{"compound": "InGeS", "space_group": "P4/nmm", "method": "hybrid DFT (HSE06)", "E_f [eV per atom]": -0.03}
{"compound": "TaSn₃Se₈", "space_group": "P2/m", "method": "HSE06+D3(BJ)", "E_f [eV per atom]": -0.52}
{"compound": "In₅NAs₄", "space_group": "Imm2", "method": "TM", "remark": "doubtful: it includes the strain energy of another functional's geometry", "E_f [eV per atom]": -0.06}
{"compound": "Cu₆As₂O₆SeS", "space_group": "R3", "method": "hybrid DFT (HSE06)", "remark": "doubtful: it relaxed to a cell whose proportions differ from the given one's by over 8%", "E_f [eV per atom]": -0.38}
{"compound": "RbNCO", "space_group": "R3m", "method": "DFT (LDA)", "E_f [eV per atom]": -1.09}
{"compound": "Ag5Ge", "space_group": "C2/m", "method": "hybrid DFT (HSE06)", "E_f [eV per atom]": 0.07}
{"compound": "Pt₃Cu₂", "space_group": "P3̄m1", "method": "DFT (PBEsol)", "E_f [eV per atom]": -0.11}
{"compound": "CdCrSn", "space_group": "P4/nmm", "method": "rVV10", "E_f [eV per atom]": 0.28}
{"compound": "Sc₂TaNbGe₂", "space_group": "P4̄m2", "method": "LAK", "E_f [eV per atom]": -0.62}
{"compound": "Na₂InGaS₄", "space_group": "I4̄", "method": "optB88-vdW", "remark": "doubtful: it includes the strain energy of another functional's geometry", "E_f [eV per atom]": -1.06}
{"compound": "omeiite (OsAs2)", "space_group": "Pnnm", "method": "DFT (PBEsol)", "E_f [eV per atom]": -0.23}
{"compound": "ordered MgBr₀.₅I₁.₅", "space_group": "Pm", "method": "MACE-MPA-0+D3(BJ) (machine-learned potential)", "E_f [eV per atom]": -1.49}
{"compound": "SrCaF4", "space_group": "I41/amd", "method": "r²SCAN+rVV10+SOC", "E_f [eV per atom]": -4.27}
{"compound": "chalcopyrite CuInS2", "space_group": "I-42d", "experiment": "formation enthalpy = -222 kJ/mol (give or take 0.034, from 902 to 1,110 K, by Knudsen-cell mass spectrometry)", "method": "DFT (PBEsol)", "E_f [eV per atom]": -0.52}
{"compound": "Zr2PdNiCu2In2", "space_group": "P-4m2", "method": "AM05", "E_f [eV per atom]": -0.45}
{"compound": "YSbV₂O₈", "space_group": "I4̄m2", "method": "DFT (r2SCAN)", "E_f [eV per atom]": -2.64}
{"compound": "ZnCdCu4O6", "space_group": "Pmm2", "method": "rMS-RPBEl", "E_f [eV per atom]": -0.57}
{"compound": "Sn2SiGe2", "space_group": "Cm", "method": "DFT (r2SCAN)", "E_f [eV per atom]": 0.09}
{"compound": "V₅RhAl₂", "space_group": "P4̄m2", "method": "hybrid DFT (HSE06)", "remark": "doubtful: it includes the strain energy of another functional's geometry", "E_f [eV per atom]": -0.44}
{"compound": "Ca₂La₄Sn₂CN", "space_group": "I4/mmm", "method": "vdW-DF", "E_f [eV per atom]": -0.84}
{"compound": "ordered HgS₀.₂₅Se₀.₇₅", "space_group": "Pmmm", "method": "DFT (PBEsol)", "E_f [eV per atom]": -0.10}
{"compound": "AgGe₂SiP₄", "space_group": "Fmm2", "method": "MS2", "remark": "doubtful: it includes the strain energy of another functional's geometry", "E_f [eV per atom]": 0.03}
{"compound": "SrCa₄CdTe₆", "space_group": "C2/m", "method": "hybrid DFT (HSE06)", "E_f [eV per atom]": -1.60}
{"compound": "Ag₃PO₄", "space_group": "I4̄2m", "experiment": "Ag3PO4 (cubic, P-43n): formation enthalpy = -990 kJ/mol, or -1.28 eV/atom (298 K)", "method": "SevenNet-0 (machine-learned potential)", "E_f [eV per atom]": -1.10}